Calculated properties

MgBeSn2P4 (No. 82)
functional: HSE06
computed bandgap: 1.89 eV

RbGdSe2 (No. 166)
functional: HSE06
computed bandgap: 2.81 eV

Zn8Te7S (F-43m)
functional: r2SCAN+rVV10
computed bandgap: 1.15 eV

SrMn2P2 (P-3m1)
functional: r2SCAN
computed bandgap: 0.18 eV

CaTi2SnO6 (No. 26)
functional: r2SCAN
computed bandgap: 1.73 eV

Si2Te (No. 63)
functional: HSE06
computed bandgap: 0.00 eV

Li2Mg3Si2 (P42mc)
functional: r2SCANh
computed bandgap: 0.53 eV

SnGe2O6 (No. 15)
functional: r2SCAN
computed bandgap: 3.06 eV

PbHoCuSe3 (Pnma)
functional: HSE06
remark: 4f levels left out
computed bandgap: 2.03 eV

HgAu3I3 (No. 12)
functional: HSE06
computed bandgap: 0.92 eV

ErSiO (No. 164)
functional: HSE06
remark: 4f levels left out
computed bandgap: 0.00 eV

Ba2ZnTeO6 (No. 12)
functional: r2SCANh
computed bandgap: 3.82 eV
expt.: Ba2ZnTeO6 (12-layer polytype, R-3m): band gap 3.52 eV (powder, UV-visible absorption)

YIn3N4 (No. 8)
functional: HSE06
computed bandgap: 1.31 eV

Al17O21N3 (No. 1)
functional: HSE06
computed bandgap: 5.91 eV

MgCdSi2P4 (I-4)
functional: an optimally tuned hybrid with spin-orbit coupling
computed bandgap: 2.26 eV

BaAl2Sb2O7 (No. 155)
functional: HSE06
computed bandgap: 4.49 eV

titanite-type CaAlSiO4F
functional: DD-r2SCANH
computed bandgap: 9.48 eV

majindeite (Mg2Mo3O8)
functional: r2SCAN+U
computed bandgap: 2.50 eV

CaSiO3 (calcium metasilicate) (No. 166)
functional: HSE06
computed bandgap: 7.02 eV

La7Nb3W4O30 (R3)
functional: HSE06
computed bandgap: 4.94 eV

Mg2InPN4 (Pmn21)
functional: DD-r2SCANH with spin-orbit coupling
computed bandgap: 3.95 eV

AgAu5Si (No. 123)
functional: r2SCAN+D4
computed bandgap: 0.00 eV

Dy2MgTiO6 (No. 14)
functional: PBE0
remark: 4f levels left out
computed bandgap: 5.82 eV

Mg2VN3 (No. 36)
functional: DD-r2SCANH
computed bandgap: 3.45 eV